Simulation summary

Calculations on KRbI<sub>2</sub>O<sub>6</sub> (Pm, No. 6) with r2SCANh yield a calculated band gap of 3.6 eV. As measured, unstrained MoN (P63mc) has a band gap of 0 eV (a metal, no gap). Calculations on MoN (P63/mmc) (+2.4% biaxial strain in the (11-20) plane, other dimensions held) with HSE yield a calculated band gap of 0.0 eV. Calculations on YScAuAg intermetallic (P4mm, No. 99) with HISS+SOC yield a calculated band gap of 0.0 eV. Calculations on MgCdInBi intermetallic (Pmmm, No. 47) (-1.6% uniaxial strain along [001]) with vdW-DF-C09 yield a calculated band gap of 0.0 eV. With HSE, we obtain for the indium hafnium oxide In<sub>2</sub>Hf<sub>2</sub>O<sub>7</sub> (C2/m, No. 12) a calculated band gap of 4.3 eV. With HSE, we obtain for Lu<sub>2</sub>SbTe (P4/mmm, No. 123) a calculated band gap of 0.0 eV. Calculations on the scandium gallium nitride Sc<sub>3</sub>GaN<sub>4</sub> (Pmmm, No. 47) with HLE17 yield a calculated band gap of 0.9 eV. With r²SCAN, we obtain for LuTaO4 (P2/c) a calculated band gap of 4.6 eV. With HSE, we obtain for CaF2-type CoSi<sub>2</sub> (+2.25% shear strain between [110] and [001]) a calculated band gap of 0.0 eV. With HSE12s, we obtain for the magnesium zinc telluride Mg<sub>2</sub>Zn<sub>3</sub>Te<sub>5</sub> (I-4m2, No. 119) (+1.5% uniaxial strain along [110]) a calculated band gap of 2.5 eV. Calculations on the magnesium indium aluminum telluride MgInAlTe<sub>4</sub> (I-4, No. 82) (-2% uniaxial strain along [100]) with TASK yield a calculated band gap of 2.1 eV. Calculations on BaSr<sub>3</sub>Te<sub>2</sub>Br<sub>4</sub> (Pm, No. 6) with HSE06+D3(BJ) yield a calculated band gap of 3.5 eV. Calculations on BTe (P-3m1, No. 164) with CAM-B3LYP yield a calculated band gap of 5.0 eV. Calculations on SrPd<sub>2</sub>Al intermetallic (P6<sub>3</sub>/mmc, No. 194) with DFT-LDA yield a calculated band gap of 0.0 eV. Calculations on the barium indium oxide Ba<sub>3</sub>InO (Pm-3m, No. 221) (+1% biaxial strain in the (001) plane) with rSCAN yield a calculated band gap of 0.0 eV. Calculations on Hg4PbSe4Te (Imm2) with GGA-PBEsol yield a calculated band gap of 0.0 eV. With HSE, we obtain for In3Al2NAs4 (R3m) a calculated band gap of 0.0 eV. With TM, we obtain for CaGeF<sub>6</sub> (Fm-3m, No. 225) a calculated band gap of 6.3 eV. Calculations on Cd<sub>3</sub>Zn<sub>3</sub>Te<sub>5</sub>Se (Cm, No. 8) (on the lattice of Pb3Zn3Te5Se) with r2SCAN+rVV10 yield a calculated band gap of 0.9 eV. Experiment gives MgZn (phase not stated) a band gap of 0 eV (metallic, no gap). With GGA-PBEsol, we obtain for MgZn intermetallic (Cmmm, No. 65) a calculated band gap of 0.0 eV. Calculations on Na<sub>3</sub>AgI<sub>3</sub>Br (Pm-3m, No. 221) with GGA-PBEsol yield a calculated band gap of 0.7 eV. With HSE, we obtain for MgCdSeTe (I2<sub>1</sub>2<sub>1</sub>2<sub>1</sub>, No. 24) a calculated band gap of 2.1 eV. With HSE, we obtain for Ga<sub>2</sub>Al<sub>2</sub>As<sub>3</sub>Sb (Cmm2, No. 35) a calculated band gap of 1.1 eV. Calculations on AgCuAl intermetallic (Fmmm, No. 69) with HSEsol yield a calculated band gap of 0.0 eV.